* Cr₄GeS₈ (F4̄3m): PET-OMat-S (machine-learned potential) K0 85 GPa
* ordered In₀.₂₅Al₀.₇₅Sb (Pmm2): PBE lowest q = 0 optical phonon frequency ν_opt (minus sign if imaginary) 44.62 1/cm
* ordered Ge₀.₁₂₅Si₀.₈₇₅ (P4̄m2), -3% biaxial strain in the (001) plane: GW (G0W0 from PBE) calculated direct band gap 1.264 eV
* Sr3VSn2O9 (C2/c): PBE+U maximum site-projected spin moment 1.000 μ_B
* CsCl-type ZrRu, at 20 GPa: LDA+SOC N(E) within ~0.2 eV of EF 0.299 states/eV per atom, average electron speed at the Fermi level 7.128 10⁵ m/s
* WSeTe, sheet: PBE (remark: without LO-TO splitting) maximum zone-center phonon frequency (no LO-TO splitting) 275 1/cm
* FePtNi₂ (Pmmm), -1.2% biaxial strain in the (001) plane: LDA largest Pt–ligand distance in the first coordination shell 2.619 Å, strain perpendicular to the (001) plane 1.235 %
* YGa5N6 (Cm): PBEsol average electron effective mass 0.17 m₀
* NiInSn (F4̄3m): PBEsol N(E) within ~0.2 eV of EF 0.371 states/eV per atom, average electron speed at the Fermi level 9.303 10⁵ m/s, G_VRH 43.37 GPa, modulus of elasticity (Hill average) 112.7 GPa, stiffness matrix element C11 158.6 GPa, stiffness matrix element C12 61.19 GPa
* Mo₂GaC MAX phase (P6₃/mmc): LDA N(E) within ~0.2 eV of EF 0.583 states/eV per atom
* CaZn3O4 (I-42m): TPSS hole effective mass (harmonic mean over directions) 1.056 m₀
* LiMnAs (P4/nmm): PBEsol average volume per atom 16.8 Å³/atom; vs experimental value: volume 18.72 Å³/atom (diffraction)